Simulation summary

[rev-vdW-DF2] WMoTe4 [No. 164], vanadium substitutional on Mo, substitution level 1/6: lattice parameter along the a axis = 3.541 Å, unit cell dimension c = 27.99 Å, average distance from the dopant site to its 6 nearest neighbors = 2.694 Å, per-atom volume change ΔV/V0 = -0.348 %
[rev-vdW-DF2] BiSbSeTe2 [R3m], Ge substituting for Sb, 1 in 7: lattice parameter along the a axis = 4.248 Å, unit cell dimension c = 30.39 Å, average distance from the dopant site to its 6 nearest neighbors = 2.968 Å, per-atom volume change ΔV/V0 = -1.097 %
[DFT-r2SCAN] In5GaN6 [P3m1], Zn substituting for In (site 2 of 5), 1 in 15: lattice parameter along the a axis = 3.469 Å, unit cell dimension c = 16.96 Å, average distance from the dopant site to its 4 nearest neighbors = 2.041 Å, per-atom volume change ΔV/V0 = -1.430 %
[DFT-PBEsol] Mn3Fe5 [Im-3m]: lattice parameter along the a axis = 5.557 Å
[DFT-PBEsol] cubic antiperovskite Ca3AuN: lattice parameter along the a axis = 4.765 Å; vs lab value: a = 4.822 Å (diffraction)
[DFT-r2SCAN] HfZr3Si4S4 [No. 107]: lattice parameter along the a axis = 5.002 Å, unit cell dimension c = 16.28 Å
[PBE+D3(BJ)] antimony tritelluride [No. 166]: lattice parameter along the a axis = 4.264 Å, unit cell dimension c = 29.74 Å, density = 6.662 g cm⁻³, average nearest-neighbor distance = 3.029 Å, average interlayer spacing = 9.913 Å; vs lab value: a = 4.25, c = 30.48 Å (hexagonal), density = 6.52 g/cm³
[DFT-PBEsol] half-Heusler TiCoSb [F-43m], Te substituting for Sb, 1 in 8: lattice parameter along the a axis = 5.819 Å, average distance from the dopant site to its 4 nearest neighbors = 2.498 Å, per-atom volume change ΔV/V0 = 0.069 %
[DFT-PBEsol] InGa2Al2As5 [No. 160], Ge substitutional on As (next to 4 Al), x_Ge = 6.67%: lattice parameter along the a axis = 4.082 Å, unit cell dimension c = 49.89 Å, average distance from the dopant site to its 4 nearest neighbors = 2.455 Å, per-atom volume change ΔV/V0 = 0.229 %
[DFT-PBE] Ga2AlAs2Sb [No. 8]: lattice parameter along the a axis = 13.84 Å, unit-cell edge length b = 4.181 Å, unit cell dimension c = 5.896 Å, density = 4.708 g cm⁻³, average nearest-neighbor distance = 2.521 Å, β (conventional cell) = 115.1 deg
[DFT-PBE] Ta3NbC4 [No. 221], W substitutional on Nb, substitution level 1/4: lattice parameter along the a axis = 4.469 Å, average distance from the dopant site to its 6 nearest neighbors = 2.216 Å, per-atom volume change ΔV/V0 = -0.485 %
[DFT-PBEsol] Fe4Ni [No. 12]: lattice parameter along the a axis = 11.61 Å, unit-cell edge length b = 3.976 Å, unit cell dimension c = 2.429 Å, density = 8.430 g cm⁻³, average nearest-neighbor distance = 2.421 Å, β (conventional cell) = 97.75 deg
[DFT-PBE] CuAu-ordered Ga2SbAs [No. 115], Al substitutional on Ga, substitution level 1/16: lattice parameter along the a axis = 4.229 Å, unit cell dimension c = 5.993 Å, average distance from the dopant site to its 4 nearest neighbors = 2.591 Å, per-atom volume change ΔV/V0 = -0.015 %
[DFT-PBEsol] MgZnSn2O6 [No. 146], In substitutional on Sn (site 2 of 2), substitution level 1/8: lattice parameter along the a axis = 5.298 Å, unit cell dimension c = 14.08 Å, average distance from the dopant site to its 6 nearest neighbors = 2.181 Å, per-atom volume change ΔV/V0 = 0.080 %
[PBE+D3(BJ)] bismuth monotelluride [No. 164], Se substitutional on Te (site 2 of 3), x_Se = 16.7%: lattice parameter along the a axis = 4.389 Å, unit cell dimension c = 23.50 Å, average distance from the dopant site to its 3 nearest neighbors = 2.926 Å, per-atom volume change ΔV/V0 = -2.457 %
[DFT-PBEsol] krutaite (copper diselenide), S substitutional on Se, x_S = 6.25%: lattice parameter along the a axis = 6.028 Å, average distance from the dopant site to its 4 nearest neighbors = 2.394 Å, per-atom volume change ΔV/V0 = -1.050 %
[DFT-PBEsol] NaPO2 [No. 44]: lattice parameter along the a axis = 3.446 Å, unit-cell edge length b = 5.805 Å, unit cell dimension c = 6.143 Å, density = 2.323 g cm⁻³, average nearest-neighbor distance = 1.764 Å, mean bond length at the P site for 2-fold coordination = 1.525 Å
[DFT-r2SCAN] NaScO2 [No. 141], Lu substitutional on Sc, substitution level 1/8: lattice parameter along the a axis = 4.415 Å, unit cell dimension c = 9.434 Å, average distance from the dopant site to its 6 nearest neighbors = 2.243 Å, per-atom volume change ΔV/V0 = 1.667 %
[DFT-PBE] Li4NI [No. 166], Ni substitutional on Li (4-fold site), x_Ni = 25%: lattice parameter along the a axis = 3.852 Å, unit cell dimension c = 21.47 Å, mean distance between the dopant and the closest atom = 1.808 Å, per-atom volume change ΔV/V0 = -2.860 %
[DFT-PBEsol] Pb2SeTe [R-3m]: lattice parameter along the a axis = 4.434 Å, unit cell dimension c = 21.71 Å
[PBE+D3(BJ)] TiPtSe4 [P-3m1]: lattice parameter along the a axis = 3.646 Å, unit cell dimension c = 21.56 Å
[DFT-PBEsol] GaAlN2 [No. 156]: lattice parameter along the a axis = 3.146 Å, unit cell dimension c = 5.097 Å, density = 4.739 g cm⁻³, average nearest-neighbor distance = 1.909 Å, minimum interatomic distance = 1.898 Å
[rev-vdW-DF2] TaMoSe4 [P-3m1], Bi substituting for Se (site 1 of 4), 4.17% Bi: lattice parameter along the a axis = 3.357 Å, unit cell dimension c = 26.38 Å, average distance from the dopant site to its 3 nearest neighbors = 3.039 Å, per-atom volume change ΔV/V0 = 0.649 %
[DFT-PBEsol] Mo3TlSe3 [No. 176], In substitutional on Tl, substitution level 1/4: lattice parameter along the a axis = 8.846 Å, unit cell dimension c = 4.472 Å, average distance from the dopant site to its 12 nearest neighbors = 3.453 Å, per-atom volume change ΔV/V0 = -0.682 %